copper mercury scandium selenide CuHg₂ScSe₄ in Cm, #8
functional: PET-OMAD-S (machine-learned potential)
V/N: 25.8 Å³/atom

In₄SeS₂ in R3̄m, #166
functional: r2SCAN+rVV10
V/N: 24.1 Å³/atom

lithium orthoniobate in C2/m, #12
functional: DFT (r2SCAN)
V/N: 9.2 Å³/atom
experiment: volume 9.48 Å³/atom (300 K, diffraction)

sulphur dioxide in Aea2, #41, pressure: 1.5 GPa
functional: PET-MAD-S 1.6+D3(BJ) (machine-learned potential)
V/N: 15.9 Å³/atom
experiment: SO2 (Aea2) at ambient pressure: volume 18.45 Å³/atom (143 K, diffraction)

Pt₃SeS₃Te₂ in P3m1, #156, ordered P3m1 structure with 33% unlike-atom pairs
functional: r2SCAN+D3(BJ)
V/N: 20.4 Å³/atom

niobium diarsenide in C2/m, #12, biaxially strained by -3% in the (100) plane
functional: SOGGA
V/N: 16.8 Å³/atom
experiment: unstrained NbAs2 (C2/m): volume 18.01 Å³/atom (295 K, diffraction)

Al6C3N2 in R-3m, at 3 GPa
functional: DFT (r2SCAN)
V/N: 11.0 Å³/atom
experiment: Al6C3N2 (R-3m) at ambient pressure: volume 11.08 Å³/atom (diffraction)

rhodium cobalt antimonide Rh₂CoSb in I4/mmm, #139
functional: DFT (r2SCAN)
V/N: 14.6 Å³/atom

Au₃PS₄ in P4̄3m, #215
functional: GAM
V/N: 22.9 Å³/atom

scandium indium oxide Sc₂InO in R3̄m, #166, pressure: 3 GPa
functional: PET-OMat-S (machine-learned potential)
V/N: 16.6 Å³/atom

Hf-Mn-Co-Rh compound HfMnCoRh in F4̄3m, #216, under uniaxial strain of -0.5% in the [001] direction
functional: MACE-MPA-0 (machine-learned potential)
V/N: 14.9 Å³/atom

Pd-Cu-In compound PdCuIn in P6̄m2, #187
functional: PET-OMat-S (machine-learned potential)
V/N: 16.4 Å³/atom

AlB₄NSb₄ in R3m, #160, pressure: 5 GPa
functional: hybrid DFT (HSE06)
V/N: 16.8 Å³/atom

ZrSi₆CGe₆ in R3m, #160
functional: MACE-MPA-0 (machine-learned potential)
V/N: 20.3 Å³/atom

strontium palladium selenide SrPdSe in I4₁md, #109
functional: vdW-DF2
V/N: 26.4 Å³/atom

Ge₄S₃Te in C2/c, #15
functional: DFT-PBEsol
V/N: 21.3 Å³/atom

niobium chromium nitride Nb₂CrN₃ in I4/mmm, #139
functional: DFT-PBEsol
V/N: 9.9 Å³/atom

Fe-Co compound Fe₂Co₃ in P3m1, #156, under uniaxial strain of -2% in the [0001] direction
functional: DFT-PBEsol
V/N: 10.6 Å³/atom

Au-Ag-Pd compound Au₄AgPd in C2/m, #12
functional: PET-MAD-S 1.6 (machine-learned potential)
V/N: 17.3 Å³/atom

SnGe₃Se₃Te in Amm2, #38, biaxially strained by +1% in the (100) plane
functional: DFT (LDA)
V/N: 24.0 Å³/atom

yttrium nickel telluride Y₅NiTe₄ in I4/m, #87
functional: WC
V/N: 26.9 Å³/atom

ruthenium aluminum silicide Ru₆Al₅Si in Cmmm, #65
functional: PET-MAD-S 1.6 (machine-learned potential)
V/N: 13.1 Å³/atom

CsAuS in Cmcm
functional: DFT-PBEsol
V/N: 32.6 Å³/atom

Ti-Mo-Ag-Cu compound Ti₂Mo₂AgCu₃ in P4mm, #99
functional: PET-OMat-S (machine-learned potential)
V/N: 14.9 Å³/atom

La-Co-Zn-Cd compound La₄Co₂ZnCd₂ in Pm, #6, biaxially strained by -1.5% in the (001) plane
functional: DFT-PBEsol
V/N: 23.3 Å³/atom

Ta4MoRuC2N4 in Cm, +1% biaxial strain in the (001) plane
functional: optPBE-vdW
V/N: 11.9 Å³/atom

Cs₂InBr₄Cl in I4mm, #107
functional: hybrid DFT (HSE06)
V/N: 42.5 Å³/atom

In₅SbS₄Te₅ in P3m1, #156
functional: r2SCAN+D3(BJ)
V/N: 27.3 Å³/atom

Ta-Ni-Pd compound Ta₂Ni₅Pd₅ in Pmmm, #47, under uniaxial strain of -1% in the [010] direction
functional: EAM (force field)
V/N: 13.8 Å³/atom

Sc-Ti-Pd compound ScTiPd₆ in P4/mmm, #123, biaxially strained by -1% in the (001) plane
functional: DFT-PBEsol
V/N: 14.7 Å³/atom

gallium scandium nitride GaScN₂ in P3̄m1, #164
functional: DFT (LDA)
V/N: 11.8 Å³/atom

lithium arsenate in P4̄3n, #218
functional: DFT-PBEsol
V/N: 10.3 Å³/atom